| Crystal | Space group | Case | Theory | Remark | Result | lab value |
|---|---|---|---|---|---|---|
| CeAu4ZnGa | P4/nmm, #129 | - | DFT (PBEsol) | - | formation energy per atom -0.48 eV atom⁻¹ | - |
| ScIn3S6 | R-3, #148 | under biaxial strain of +1% in the (10-10) plane, other dimensions fixed | DFT (r2SCAN) | doubtful | harmonic mean of the directional hole effective masses 0.947 m₀ | - |
| NbS2 | P63mc, #186 | - | r2SCAN+D3(BJ) | - | mean atomic volume 19.5 Å3/atom | - |
| RbYO2 | R-3m, #166 | sheared by +1.12% between the [11-20] and [1-100] axes | DFT (LDA) | doubtful | harmonic mean of the directional hole effective masses 0.983 m₀ | - |
| Si3GeC6 | Cm, #8 | uniaxially strained by -2.4% along [100] | hybrid DFT (HSE06) | - | optical absorption threshold at 10 per micron 4.284 eV; reflectance R at λ = 589 nm 22.01 %; refractive index n (λ = 589 nm) 2.767; extinction coefficient at 589 nm 0.003; refractive index n (λ = 193 nm) 3.588; extinction coefficient at 193 nm 1.030 | - |
| C9H7N5 | P-1 | - | HSE06+D3 | - | theoretical direct band gap 4.804 eV | - |
| MnGe4Se5 | Immm, #71 | - | DFT (PBEsol) | - | formation energy per atom -0.24 eV atom⁻¹ | - |
| cinnabar-type HgSe | - | - | r2SCAN+D3(BJ) | without LO-TO splitting | highest optical phonon frequency at Γ 222 1/cm | HgSe (F-43m): highest zone-centre phonon 133 cm⁻¹ (90 K, Raman scattering) |
| Al4CO4 | Cmc21, #36 | sheared by +6.75% between the [010] and [100] axes | hybrid DFT (HSE06) | - | theoretical direct band gap 5.179 eV; median photon energy of the optical transitions 10.86 eV; strain energy 11.91 meV per atom; shearing stress 4.521 GPa | - |
| MgPbZn2Se4 | I-42m, #121 | - | DFT (PBEsol) | - | effective mass of electrons 0.33 m₀ | - |
| corundum-type V2O3 | R-3c, #167 | - | DFT (r2SCAN) | - | mean atomic volume 10.1 Å3/atom | volume 9.91 Å³/atom (diffraction) |
| CsAuF6 | R-3, #148 | - | DFT (r2SCAN) | doubtful | effective mass of electrons 4.18 m₀ | - |